LiNbO3-type ZnSnO$_{3}$ (R3c, no. 161), (01$\bar{1}$2) facet by r2SCAN meta-GGA (remark: may be polar) => surface energy per unit area 1.59 J/m2
Cs2Ta(O2)F5 (P1) by r2SCAN+rVV10 => E$_{ST}$(h⁺) 1.44 eV, hole polaron level above the VBM 3.08 eV
TlIn7Te8Se4 (P1) by r2SCAN+rVV10 => formation enthalpy -0.45 eV/atom
Ga2SeS (P63mc) by the study of doping limits (r2SCAN+rVV10, against HSE06's band edges) => Fermi-level limit for hole doping, measured upward from the top of the valence band -0.55 eV
Ge$_{17}$P$_{6}$Te$_{3}$ (R$\bar{3}$c, no. 167) by r2SCAN+rVV10 => volumetric mass density 5.38 g/cm^3, E$_{coh}$ 3.71 eV/atom
ScPd$_{11}$Ag$_{24}$ (Cm, no. 8), non-spin-polarized by r2SCAN meta-GGA => formation enthalpy -0.11 eV/atom
YCu$_{6}$O$_{8}$Cl (Fm$\bar{3}$m, no. 225) by r2SCAN meta-GGA => total magnetic moment per atom 0.12 μB per atom
MgZn$_{2}$Be$_{3}$S$_{6}$ (Pna2$_{1}$, no. 33) by r2SCAN meta-GGA => mean atomic volume 17.3 Å^3/atom
NaLu$_{2}$CuSe$_{4}$ (P2/m, no. 10) by r2SCAN+rVV10 => hydrogenic donor ionization energy E$_{D}$ 43.5 meV, donor Bohr radius 12.7 angstrom, static dielectric constant for point-charge screening 13.1
LiAlCr2V2O8 (Imm2) by r2SCAN+U => volumetric mass density 4.37 g/cm^3, E$_{hull}$ (compound itself excluded from the hull) 11 meV atom⁻¹
Si$_{3}$O$_{6}$S (P2$_{1}$, no. 4) by the study of doping limits (r2SCAN, against HSE06's band edges) => Fermi-level limit for hole doping, measured upward from the top of the valence band -0.69 eV
LuScSb2 (P-3m1), (20-21) surface by r2SCAN+rVV10 => surface energy per unit area 1.18 J/m2
alpha-NaVO$_{3}$ (C2/c, no. 15) by r2SCAN+U => mean atomic volume 13.9 Å^3/atom; vs observed: NaVO3 (Cc): volume = 13.74 Å³/atom (diffraction)
BaAg2SiSeS3 (Cm) by r2SCAN+rVV10 => total magnetic moment per atom 0.00 μB per atom
Cd$_{2}$TeS (Pmc2$_{1}$, no. 26) by HSE06 hybrid DFT => computed smallest valence-to-conduction band separation at the same k-point 1.03 eV, computed electronic band gap E$_{g}$ with SOC included 0.87 eV
Ni$_{7}$Co$_{2}$O$_{10}$ (P$\bar{1}$, no. 2), (1$\bar{1}$3) facet by r2SCAN+U => surface energy per unit area 1.09 J/m2
WO$_{2}$ (I4/m, no. 87) by r2SCAN meta-GGA => bulk elastic modulus 166 GPa
Fe$_{2}$GaSb (P$\bar{6}$m2, no. 187) by r2SCAN meta-GGA => total magnetic moment per atom 0.00 μB per atom
Sb8Te (R3) by r2SCAN+D4 => bulk elastic modulus 34 GPa
Sr2PtO4 (P-62m) by HSE06 hybrid DFT => computed smallest valence-to-conduction band separation at the same k-point 2.45 eV, computed electronic band gap E$_{g}$ with SOC included 2.44 eV
BaTa$_{7}$Ru$_{4}$ (P4/nmm, no. 129) by r2SCAN meta-GGA => volumetric mass density 12.37 g/cm^3, E$_{coh}$ 7.08 eV/atom, electronic DOS g(E$_{F}$) 0.628 per eV per atom
VO$_{2}$ (P4/nmm, no. 129) by HSE06 hybrid DFT => mean atomic volume 15.1 Å^3/atom; vs observed: VO2 (P21/c): volume = 9.79 Å³/atom (diffraction)
Tb$_{2}$MnSe$_{4}$ (Pnma, no. 62) by r2SCAN meta-GGA => shear modulus 23 GPa, modulus of elasticity 60 GPa
Ag$_{3}$AsO$_{4}$ (P$\bar{4}$3n, no. 218) by HSE06 hybrid DFT => formation enthalpy -0.68 eV/atom; vs observed: formation enthalpy = -634.3 kJ/mol (298 K)
B3 BeTe by a fit to the RPA's screening (on r2SCAN's bands) => screening parameter μ 1.21 Å⁻¹
Pt$_{6}$CuTe (Fm$\bar{3}$m, no. 225), (331) facet by r2SCAN+rVV10 => surface energy per unit area 1.30 J/m2
Fe$_{8}$Co$_{2}$Si (C2/m, no. 12) by r2SCAN meta-GGA => E$_{form}$ of the lowest-energy stoichiometric antisite pair -0.54 eV
AlMo$_{3}$Si$_{2}$ON$_{8}$H$_{3}$ (Cm, no. 8) by r2SCAN+D4 => formation enthalpy -1.06 eV/atom
LiNiCuIn (Pmmm) by r2SCAN meta-GGA => volumetric mass density 7.43 g/cm^3, E$_{coh}$ 3.22 eV/atom, electronic DOS g(E$_{F}$) 0.446 per eV per atom
Y$_{2}$Zr$_{7}$O$_{2}$N$_{8}$ (R$\bar{3}$m, no. 166), (0001) facet by r2SCAN meta-GGA => surface energy per unit area 0.20 J/m2
Bi3MnGe2O11 (Pnnn) by r2SCAN meta-GGA => formation enthalpy -1.58 eV/atom
half-Heusler NbIrSn, point defect V$_\text{Ir}^{×}$, Ir-rich regime by r2SCAN meta-GGA => formation enthalpy 4.45 eV